{"compound": "RbCl", "space_group": "Pm-3m", "system": "+0.5% biaxial strain in the (110) plane", "method": "GLLB-SC", "remark": "doubtful", "directionally averaged hole effective mass (harmonic mean) [mₑ]": 1.752}
{"compound": "pilsenite (Bi₄Te₃)", "method": "PBE", "volume per atom [Å^3/atom]": 36.5, "measured": "volume = 34.22 Å³/atom (diffraction)"}
{"compound": "Y2ScBiO6", "space_group": "R3", "method": "PBEsol", "ΔEf [eV per atom]": -3.03}
{"compound": "2H-AlN", "system": "+1% uniaxial strain along [0001]", "method": "PBEsol", "static k value": 8.7, "measured": "unstrained AlN (wurtzite, P63mc): static permittivity = 8.8"}
{"compound": "SmLaRh₂Pt₂", "space_group": "Imm2, #44", "method": "PET-OMat-S (machine-learned potential)", "volume per atom [Å^3/atom]": 19.3}
{"compound": "Ge₂Si₅", "space_group": "Cm, #8", "system": "at 1 GPa", "method": "PBEsol", "lattice parameter a [Å]": 16.89, "b [Å]": 3.885, "length of lattice vector c [Å]": 9.491, "ρ [g/cc]": 3.285, "average nearest-neighbor distance [Å]": 2.357, "shortest center-to-vertex distance in the Si coordination polyhedron [Å]": 2.338}
{"compound": "Hf₆AlC₇", "space_group": "R-3m, #166", "method": "SevenNet-0 (machine-learned potential)", "B0 [GPa]": 243}
{"compound": "Ge2Si5C5", "space_group": "Cm", "method": "r²SCAN", "b [Å]": 2.586, "ρ [g/cc]": 3.467, "average nearest-neighbor distance [Å]": 1.832, "conventional-cell β [°]": 109.0, "shortest center-to-vertex distance in the Si coordination polyhedron [Å]": 1.818}
{"compound": "LaHg₂", "space_group": "P6/mmm, #191", "system": "-3% biaxial strain in the (0001) plane, other dimensions held", "method": "r²SCAN", "density of electronic states g(E) within roughly 0.2 eV on either side of the Fermi level [states/eV per atom]": 0.737, "⟨vF⟩ [10⁵ m/s]": 4.728, "strain energy Es [meV atom⁻¹]": 29.33, "average in-plane stress (tensile positive) [GPa]": -6.511}
{"compound": "VAl₂Ge", "space_group": "P4/mmm, #123", "method": "SevenNet-l3i5 (machine-learned potential)", "remark": "without LO-TO splitting", "highest optical phonon frequency at Γ [cm⁻¹]": 305}
{"compound": "HfFe₆Ge₆", "space_group": "P6/mmm, #191", "system": "spins alternating (0001) planes", "method": "r2SCAN+rVV10", "density of electronic states g(E) within roughly 0.4 eV on either side of the Fermi level [states/eV per atom]": 0.386, "max. atomic spin moment ms [μB]": 2.411, "measured": "HfFe6Ge6 (P6/mmm): ordered moment = 1.9 μB (for Fe, at a low temperature, by neutron diffraction, on a powder)"}
{"compound": "WMoN2", "space_group": "Pmc21", "system": "-0.8% biaxial strain in the (010) plane", "method": "WC", "density of electronic states g(E) within roughly 0.2 eV on either side of the Fermi level [states/eV per atom]": 0.413, "strain energy Es [meV atom⁻¹]": 2.933, "average in-plane stress (tensile positive) [GPa]": -5.996}